Formula; Symmetry; System; Functional; Result; measured
SZn; P6₃mc, hexagonal; +2.25% uniaxial strain along [1-100]; r²SCAN; "a-axis length 3.867 Å; cell parameter along the c axis 49.56 Å; density ρ 4.098 g cm⁻³; mean distance to the closest neighbouring atom 2.335 Å; minimum first-shell distance around S 2.334 Å; maximum first-shell bond length around sulfur 2.353 Å"; "unstrained SZn (16-layer polytype, P63mc): a = 3.82, c = 50.08 Å (diffraction); unstrained SZn (hexagonal, P63mc): density 4.09 g/cm³"
Cs₂Te₃; Cmc2₁, orthorhombic; +1% uniaxial strain along [100]; r²SCAN; "a-axis length 8.796 Å; unit cell dimension b 12.30 Å; cell parameter along the c axis 8.740 Å; density ρ 4.558 g cm⁻³; mean distance to the closest neighbouring atom 3.222 Å; minimum first-shell distance around Cs 3.837 Å"; -
Ba₂BiPd₄Sn₃; P-4m2, tetragonal; -; r²SCAN; "a-axis length 4.799 Å; cell parameter along the c axis 10.89 Å; density ρ 8.379 g cm⁻³; mean distance to the closest neighbouring atom 2.907 Å"; -
Ag₄MgTi; Cmmm, orthorhombic; -1.5% uniaxial strain along [100]; r²SCAN; "a-axis length 4.734 Å; unit cell dimension b 8.927 Å; cell parameter along the c axis 4.818 Å; density ρ 8.214 g cm⁻³; mean distance to the closest neighbouring atom 2.783 Å; minimum first-shell distance around Ag 2.777 Å"; -
Co₄GePtSi₄V₂; I4mm, tetragonal; at 10 GPa; r²SCAN; "a-axis length 3.751 Å; cell parameter along the c axis 19.19 Å; density ρ 8.830 g cm⁻³; mean distance to the closest neighbouring atom 2.384 Å; minimum first-shell distance around Pt 2.640 Å; maximum first-shell bond length around platinum 2.688 Å"; -
La3Y3PSb5; P1; -; r²SCAN; "a-axis length 7.717 Å; density ρ 5.851 g cm⁻³; mean distance to the closest neighbouring atom 3.055 Å; minimum first-shell distance around P 2.948 Å; maximum first-shell bond length around phosphorus 3.089 Å"; -
Cr₃Rh₄; I4/mmm, tetragonal; +1.5% biaxial strain in the (001) plane; r²SCAN; "a-axis length 2.678 Å; cell parameter along the c axis 25.38 Å; density ρ 10.36 g cm⁻³; mean distance to the closest neighbouring atom 2.540 Å; minimum first-shell distance around Rh 2.533 Å; maximum first-shell bond length around rhodium 2.803 Å"; -
N₄Sc₃Zr₂; R-3m, rhombohedral; -; r²SCAN; "a-axis length 3.219 Å; cell parameter along the c axis 39.64 Å; density ρ 5.229 g cm⁻³; mean distance to the closest neighbouring atom 2.243 Å"; -
Co₃Ni₄; I4/mmm, tetragonal; -; PBEsol; "a-axis length 2.438 Å; cell parameter along the c axis 24.38 Å; density ρ 9.434 g cm⁻³; mean distance to the closest neighbouring atom 2.438 Å; minimum first-shell distance around Co 2.438 Å; maximum first-shell bond length around cobalt 2.443 Å"; -
Sc2S; P63mc; at 3 GPa; r²SCAN; "a-axis length 3.499 Å; cell parameter along the c axis 11.35 Å; density ρ 3.367 g cm⁻³; mean distance to the closest neighbouring atom 2.536 Å; minimum first-shell distance around S 2.535 Å; maximum first-shell bond length around sulfur 2.538 Å"; -
CdI₃; C2, monoclinic; +1.6% biaxial strain in the (100) plane; r²SCAN; "a-axis length 13.13 Å; unit cell dimension b 7.041 Å; cell parameter along the c axis 9.462 Å; density ρ 4.367 g cm⁻³; mean distance to the closest neighbouring atom 2.838 Å; minimum first-shell distance around I 2.820 Å"; -
IrO₆Ru₂; P-3m1, trigonal; -; r²SCAN; "a-axis length 3.445 Å; cell parameter along the c axis 8.261 Å; density ρ 9.588 g cm⁻³; mean distance to the closest neighbouring atom 2.070 Å"; -
reidite (O₄SiZr); -; -; HSE06; "a-axis length 4.730 Å; cell parameter along the c axis 10.49 Å; density ρ 5.188 g cm⁻³; mean distance to the closest neighbouring atom 1.731 Å; minimum first-shell distance around Si 1.648 Å; maximum first-shell bond length around silicon 1.648 Å"; a = 4.776, c = 10.62 Å (diffraction), density 5.19 g/cm³ (scheelite type)
C₄HN₅; P2₁/c, monoclinic; +0.5% uniaxial strain along [100]; r²SCAN+D3(BJ); "a-axis length 6.011 Å; unit cell dimension b 10.89 Å; cell parameter along the c axis 7.513 Å; density ρ 1.613 g cm⁻³; mean distance to the closest neighbouring atom 1.196 Å; minimum first-shell distance around H 1.023 Å"; C4HN5 (P21/c): a = 6.016, b = 11.217, c = 7.562 Å (single crystal, 200 K, single-crystal X-ray diffraction, on the paper's own axes)
powellite (CaMoO₄); -; -; HSE06; "a-axis length 5.247 Å; cell parameter along the c axis 11.46 Å; density ρ 4.210 g cm⁻³; mean distance to the closest neighbouring atom 1.881 Å; minimum first-shell distance around Mo 1.765 Å; maximum first-shell bond length around molybdenum 1.765 Å"; a = 5.223, c = 11.43 Å (scheelite type), density 4.23 g/cm³ (powellite)
P₂S₇; P-1, triclinic; -; r²SCAN+D3(BJ); "a-axis length 6.009 Å; unit cell dimension b 6.480 Å; cell parameter along the c axis 11.09 Å; density ρ 2.228 g cm⁻³; mean distance to the closest neighbouring atom 2.003 Å"; -
B1 SeY; -; at 4.5 GPa; r²SCAN; "a-axis length 5.668 Å; density ρ 6.124 g cm⁻³; mean distance to the closest neighbouring atom 2.834 Å; minimum first-shell distance around Se 2.834 Å; maximum first-shell bond length around selenium 2.834 Å; ΔV/V -4.687 %"; SeY (Fm-3m) at ambient pressure: a = 5.75 Å (diffraction)
Co₂FeGa₃; P4/mmm, tetragonal; +2% biaxial strain in the (001) plane; PBEsol; "a-axis length 2.901 Å; cell parameter along the c axis 8.354 Å; density ρ 9.046 g cm⁻³; mean distance to the closest neighbouring atom 2.471 Å; minimum first-shell distance around Fe 2.470 Å; maximum first-shell bond length around iron 2.470 Å"; -
GdSn₃; P4/mmm, tetragonal; -1% uniaxial strain along [110]; PBEsol; "a-axis length 4.624 Å; cell parameter along the c axis 4.677 Å; density ρ 8.524 g cm⁻³; mean distance to the closest neighbouring atom 3.254 Å; minimum first-shell distance around Gd 3.254 Å; maximum first-shell bond length around gadolinium 3.288 Å"; -
Co₅Mo₂Ni₄W; Pmm2, orthorhombic; at 6 GPa; r²SCAN; "a-axis length 3.513 Å; unit cell dimension b 3.619 Å; cell parameter along the c axis 10.56 Å; density ρ 11.19 g cm⁻³; mean distance to the closest neighbouring atom 2.472 Å; minimum first-shell distance around Ni 2.472 Å"; -
Hg₅Se₄Te₄Zn₃; Cm, monoclinic; -; r²SCAN; "a-axis length 15.19 Å; unit cell dimension b 8.707 Å; cell parameter along the c axis 7.212 Å; density ρ 7.051 g cm⁻³; mean distance to the closest neighbouring atom 2.589 Å; β angle of the conventional unit cell 90.14 deg"; -
HgS; P3m1, trigonal; -; r²SCAN; "a-axis length 4.200 Å; cell parameter along the c axis 68.57 Å; density ρ 7.378 g cm⁻³; mean distance to the closest neighbouring atom 2.571 Å; shortest Hg–X distance (X any atom) 2.570 Å"; HgS (phase not stated): density 8.09 g/cm³
CKNS; Pbcm, orthorhombic; +3% uniaxial strain along [100]; PBEsol; "a-axis length 6.860 Å; unit cell dimension b 6.476 Å; cell parameter along the c axis 7.474 Å; density ρ 1.944 g cm⁻³; mean distance to the closest neighbouring atom 1.730 Å; minimum first-shell distance around N 1.193 Å"; "CKNS (Pbcm): a = 6.66, b = 6.635, c = 7.58 Å (diffraction, on the paper's own axes); unstrained CKNS (orthorhombic, Pbcm): density 1.886 g/cm³ (287 K)"
MnFe3; Pmma; -; PBEsol; "a-axis length 3.923 Å; unit cell dimension b 3.950 Å; cell parameter along the c axis 5.557 Å; density ρ 8.580 g cm⁻³; mean distance to the closest neighbouring atom 2.385 Å; minimum first-shell distance around Mn 2.356 Å"; -